DFT results

With SevenNet-0 (machine-learned potential), we obtain for rhombohedral InCu₃O₂ (space group R3̄m) (remark: doubtful: it relaxed to a cell whose proportions differ from the given one's by over 8%) an atomic volume of 14.7 Å³ per atom.
With SevenNet-l3i5+D3(BJ) (machine-learned potential), we obtain for 1T-HfS2 (space group P-3m1) an atomic volume of 21.6 Å³ per atom.
With DFT (PBE), we obtain for W3Mo (space group Immm) an atomic volume of 16.1 Å³ per atom.
Calculations on L12 AuAg3 (space group Pm-3m) with EAM (force field) yield an atomic volume of 16.8 Å³ per atom.
Calculations on rhombohedral ScYO₃ (space group R32) with MACE-MPA-0+D3(BJ) (machine-learned potential) yield an atomic volume of 13.2 Å³ per atom.
Calculations on SnGeO4 (space group P21/c) with DFT (PBE) yield an atomic volume of 11.1 Å³ per atom.
Calculations on monoclinic NbWSi₄ (space group C2/m) with PET-OMAD-S (machine-learned potential) yield an atomic volume of 13.9 Å³ per atom.
Calculations on WMo (space group Cmmm) with rev-vdW-DF2 yield an atomic volume of 15.8 Å³ per atom.
Calculations on orthorhombic TiPtSi₂ (space group Pmn2₁) with DFT (PBEsol) yield an atomic volume of 15.1 Å³ per atom.
Calculations on YSc2In2N5 (space group C2/m) with DFT (PBE) yield an atomic volume of 12.8 Å³ per atom.
With DFT (PBE), we obtain for Au2AlGa3 (space group Pn-3m) an atomic volume of 19.6 Å³ per atom.
Calculations on tetragonal MnFeAl₂Sn₂ (space group P4̄m2) with PET-OMat-S (machine-learned potential) yield an atomic volume of 17.2 Å³ per atom.
In experiments on ZrO2 (P21/c), the volume is 11.70 Å³/atom (diffraction). Calculations on anatase-type ZrO₂ (space group I4₁/amd) with MACE-MPA-0 (machine-learned potential) yield an atomic volume of 15.0 Å³ per atom.
With PBE+D3(BJ), we obtain for cubic Si₃As₄ (space group P4̄3m) an atomic volume of 21.1 Å³ per atom.
Calculations on orthorhombic TiW₇ (space group Cmmm) with PET-OMAD-S (machine-learned potential) yield an atomic volume of 15.7 Å³ per atom.
Calculations on orthorhombic CuAs₂ (space group Pnnm) with DFT (PBE) yield an atomic volume of 18.4 Å³ per atom.
Calculations on monoclinic SnGeSi₁₀ (space group Pm) with MACE-MPA-0 (machine-learned potential) yield an atomic volume of 21.8 Å³ per atom.
Calculations on orthorhombic TiTaSi₄ (space group F222) with SevenNet-l3i5 (machine-learned potential) yield an atomic volume of 14.5 Å³ per atom.
Measurements on WS2 (P63/mmc) find a volume of 17.68 Å³/atom (diffraction). With vdW-DF2, we obtain for 2H-WS₂ an atomic volume of 20.2 Å³ per atom.
Experimentally, CuCl (F-43m) has a volume of 19.90 Å³/atom (diffraction). With PET-OMat-S (machine-learned potential), we obtain for nantokite (CuCl) an atomic volume of 19.7 Å³ per atom.
Calculations on SnSi (space group F-43m) with DFT (PBE) yield an atomic volume of 28.2 Å³ per atom.
Calculations on trigonal CaPb₃I₈ (space group P3̄m1) with PET-MAD-S 1.6+D3(BJ) (machine-learned potential) yield an atomic volume of 41.9 Å³ per atom.
With PET-OMat-S (machine-learned potential), we obtain for monoclinic Mg₆Sb₂PAs (space group C2/m) an atomic volume of 25.9 Å³ per atom.
With WC, we obtain for monoclinic CdMg₂ZnS₃Se (space group Cm) an atomic volume of 23.2 Å³ per atom.
Experiment gives Cu (Fm-3m) a volume of 11.79 Å³/atom (293 K, diffraction). With EAM (force field), we obtain for fcc Cu an atomic volume of 11.8 Å³ per atom.
Calculations on cubic SrCaOsH₆ (space group F4̄3m) with PW91 yield an atomic volume of 11.5 Å³ per atom.
With DFT (PBEsol), we obtain for HfZrS4 (space group P21/m) an atomic volume of 19.5 Å³ per atom.
Experimentally, SiC (R3m) has a volume of 10.33 Å³/atom (diffraction). With MACE-MPA-0 (machine-learned potential), we obtain for rocksalt SiC (space group Fm3̄m) an atomic volume of 8.5 Å³ per atom.
With DFT (PBEsol), we obtain for monoclinic Sb₄Se₂STe₃ (space group C2/m) an atomic volume of 28.3 Å³ per atom.
Calculations on monoclinic ordered Rb₀.₄K₀.₆Cl (space group C2/m) with PET-MAD-S 1.6 (machine-learned potential) yield an atomic volume of 28.3 Å³ per atom.
With EAM (force field), we obtain for tetragonal Fe₂CoNi (space group P4/mmm) an atomic volume of 11.5 Å³ per atom.
Calculations on SrPbTe2 (space group R-3m) with DFT (PBE) yield an atomic volume of 37.0 Å³ per atom.